MnNi4Ga2Al (#166) was studied in DFT-r2SCAN, where its volume equals 11.9 A^3/atom.
Within r²SCAN+rVV10, NiGeS (P213) is found to have a net magnetization of 0.00 Bohr magnetons per atom.
NaCu3HfSe4 (#215) was studied in DFT-HSE06, where its volume equals 24.2 A^3/atom.
Within Boltzmann equation in r²SCAN+U, LiMoO2 (#166) (temperature: 300) (remark: without scattering by spins) is found to have a r2SCAN+U direction-averaged lattice thermal conductivity κL at 300 K of 6.80 W m-1 K-1, a minimum over directions of the lattice thermal conductivity κl at 300 K from Boltzmann transport using r2SCAN with a Hubbard U correction of 4.34 W m-1 K-1 and a lattice thermal conductivity anisotropy κ_max/κ_min at 300 K (r2SCAN+U, BTE) of 1.84.
Zr2TiGeO8 (I-4) was studied in r²SCAN+rVV10, where its volume equals 10.5 A^3/atom.
CuAlO2 (copper aluminum oxide) (#166) (temperature: 300) was studied in Boltzmann equation in PET-MAD, on a structure that the potential relaxed and DFT didn't, where its mean LTC at 300 K (phonon Boltzmann equation, machine-learned force field) equals 57.89 W m-1 K-1, its largest eigenvalue of the κl tensor at 300 K (MLIP + BTE) equals 70.92 W m-1 K-1, its MLIP-BTE phonon thermal conductivity at 300 K, minimised over all directions equals 51.37 W m-1 K-1, its κL,max/κL,min at 300 K (MLIP, BTE) equals 1.38, its Tr(κL)/3 of the isotope-pure crystal at 300 K from the phonon Boltzmann equation with an ML interatomic potential equals 58.94 W m-1 K-1 and its phonon ⟨Γ/ω⟩ at 300 K (MLIP, BTE) equals 1.27 %. When CuAlO2 (R-3m) is measured, the thermal conductivity is 3.5 W/(m K) (delafossite, 298 K).
K2TaNbO6 (#160) was studied in DFT-HSE06, where its net magnetization equals 0.00 Bohr magnetons per atom.
Y5Ir2Bi (#140) (compare: mixture) was studied in DFT-PBEsol, where its V0 (PBEsol) equals 25.11 A^3/atom and its energy of formation ΔEf (GGA-PBEsol) equals -0.760 eV per atom.
HfW2O8 (hafnium tungstate) (#198) was studied in r²SCAN+U, where its E_f equals -2.62 eV per atom.
Within r²SCANh, HgZnSi2As3P (#7) is found to have an E_f of -0.18 eV per atom.
Within DFT-r2SCAN, ZrW2N4 (#9) is found to have a compression modulus of 275 GPa.
Within DFT-HSE06, CaSnTe2 (#123) is found to have a theoretical Eg^dir of 0.50 eV.
Bi3Rh3O11 (Pn-3) was studied in DFT-r2SCAN, where its E_f equals -1.11 eV per atom.
MnCo3 (P4/mmm) was studied in DFT-r2SCAN, where its E_f equals -0.11 eV per atom.
(H3O)NO3 (nitric acid monohydrate) (#161) was studied in r²SCAN+rVV10, where its volume equals 8.7 A^3/atom. In the lab, (H3O)NO3 (Pna21) shows a volume of 9.20 Å³/atom (diffraction).
Within r²SCAN+U+rVV10, Mg9MnO8(AsO4)2 (#166) is found to have a net magnetization of 0.00 Bohr magnetons per atom.
Within DFT-PBEsol, the (0001) surface of Ir2Ga2Si (#164) is found to have a surface energy per unit area of 1.30 J m-2.
Within DFT-r2SCAN, Ag2CdGeTe4 (I-4) (temperature: 300) is found to have a c-axis phonon thermal conductivity κph at T = 300 K (Boltzmann transport equation, r²SCAN meta-GGA) of 1.12 W m-1 K-1.
Within DFT-HSE06, La3Ga5O12 (lanthanum gallium garnet) (#230) is found to have a volume of 12.7 A^3/atom.
CsRbHfWB2O9 (#5) was studied in DFT-r2SCAN, where its compression modulus equals 29 GPa.
3R-MoS2 (R3m) (carriers: holes) was studied in PBEsol, with HSE06's band energies, where its acoustic scattering fraction of the p-type resistivity ρac/ρ (nearest 5%) equals 75 % and its hole density-of-states effective mass (HSE06 bands) equals 0.61 m₀.
ErZr3Ru4 (Im-3m) was studied in r²SCAN, with independent particles, where its film extinction coefficient at 365 nm equals 2.84 and its film n at 365 nm equals 3.64.
The (10-11) surface of Ti7MnFe16Si8 (#160) was studied in DFT-r2SCAN, where its surface energy per unit area equals 2.65 J m-2.
wurtzite lithium fluoride (#186) was studied in r²SCAN, for one domain at 0 K, where its magnitude of the longitudinal piezoelectric coefficient d33 along c equals 31.3 pC/N.